First-principles data

| Formula | Space group | Case | Theory | Remark | Result | experiment |
|---|---|---|---|---|---|---|
| samarium aluminate perovskite | - | - | r2SCAN+D4 | - | heat of formation -3.7 eV per atom | formation enthalpy -1790 kJ/mol (perovskite, 298 K) |
| V6O13 (hexavanadium tridecaoxide) | C2/m | - | vdW-DF3-opt2 | - | unit-cell parameter a 11.867 Å; unit-cell parameter b 3.665 Å; cell parameter along the c axis 10.101 Å; unit cell parameter beta 100.75 deg | a = 11.922, b = 3.68, c = 10.138 Å (on the paper's own axes) |
| orthorhombic lead hafnate | Pbam | - | r2SCANh | - | total (electronic + ionic) dielectric constant 94 | static permittivity 390 (300 K, at 100 kHz) |
| ICl | P21/c | - | vdW-DF2 | - | unit-cell parameter a 12.117 Å; unit-cell parameter b 4.565 Å; cell parameter along the c axis 12.299 Å; unit cell parameter beta 117.12 deg | - |
| NaV2O5 | Pmmn | - | HSEsol | - | unit-cell parameter a 3.561 Å; unit-cell parameter b 11.136 Å; cell parameter along the c axis 4.829 Å | a = 3.611 Å (X-ray diffraction, on the paper's own axes) |
| zinc-blende ZnSe | F-43m | - | DFT (r2SCAN) | of the electrons alone, at long wavelengths | refraction index 2.51 | refractive index 2.4 (at 2500 nm) |
| ZrSiS (zirconium silicon sulfide) | P4/nmm | - | HSE06+D3 | - | unit-cell parameter a 3.497 Å; cell parameter along the c axis 7.919 Å | a = 3.546, c = 8.055 Å (tetragonal layered) |
| MnPSe3 (manganese phosphorus triselenide) | R-3 | - | vdW-DF3-opt2 | - | calculated direct gap E_g^dir 0.91 eV | optical gap 2.5 eV |
| In2Eu3P4 | Pnnm | structure relaxed with r2SCAN+rVV10 | hybrid DFT (HSE06) | - | calculated direct gap E_g^dir 0.26 eV | band gap 0.5 eV (approximate, from ln rho = Eg/2kT fit over 130-300 K, resistivity vs temperature) |
| marshite (copper(I) iodide) | - | - | hybrid DFT (HSE06) | - | calculated direct gap E_g^dir 2.60 eV | band gap 3.0 eV |
| B1 barium oxide | - | - | vdW-DF3-opt2 | - | frequency of the q = 0 transverse optical mode 103 1/cm | zone-centre TO phonon 146 cm⁻¹ |
| ilmenite iron(II) titanate | R-3 | - | revPBE | - | volume 11 Å³/atom | volume 10.53 Å³/atom (diffraction) |
| TaMn2 | P63/mmc | - | PBE+D3 | - | heat of formation -0.3 eV per atom | formation enthalpy -43.51 kJ/mol (C14 Laves, MgZn2-type, high-temperature direct synthesis calorimetry) |
| In2La2BaS7 | Pbam | geometry optimized with r2SCAN | G0W0@HSE06 | - | calculated bandgap energy 2.6 eV | - |
| AlOCl (aluminum oxychloride) | Pmmn | - | SCAN | - | heat of formation -2.7 eV per atom | formation enthalpy -794.8 kJ/mol (powder, 298 K, solution calorimetry) |
| marcasite-type RuSb2 | Pnnm | - | revPBE | - | heat of formation -0.2 eV per atom | formation enthalpy -50.4 kJ/mol (give or take 0.016, by direct synthesis calorimetry) |
| rock-salt CaSe | Fm-3m | - | PET-OMat, harmonic, on a structure that the potential relaxed and DFT didn't | - | frequency of the q = 0 transverse optical mode 169 1/cm | zone-centre TO phonon 168 cm⁻¹ |
| AlZr3 | Pm-3m | - | vdW-DF-cx | - | magnetic moment per atom 0.0 Bohr magnetons per atom | - |
| Th3Si2 | P4/mbm | - | DFT (r2SCAN) | - | magnetic moment per atom 0.0 Bohr magnetons per atom | - |
| CrAs (chromium arsenide) | Pnma | - | rev-vdW-DF2 | in its own antiferromagnetic order | magnetic moment per atom 0.0 Bohr magnetons per atom | CrAs (zincblende, F-43m): saturation moment per atom 1.5 μB (film, 300 K, epitaxial on GaAs(001), field in plane, SQUID magnetometry) |
| In3Pd2 | P-3m1 | - | hybrid DFT (HSE06) | - | unit-cell parameter a 4.580 Å; cell parameter along the c axis 5.532 Å | a = 4.535, c = 5.512 Å (D5_13) |
| Bi2O2Se (bismuth oxyselenide) | I4/mmm | - | HSEsol | of the electrons alone, at long wavelengths | refraction index 3.25; birefringence Δn 0.402 | - |
| η-Sn4Au | Ccce | - | DFT (PBE) | - | volume 26 Å³/atom | Sn4Au (Aea2): volume 24.84 Å³/atom (diffraction) |
| zinc-blende aluminum phosphide | F-43m | - | OFR2 | - | K_0 87 GPa | bulk modulus 95 GPa |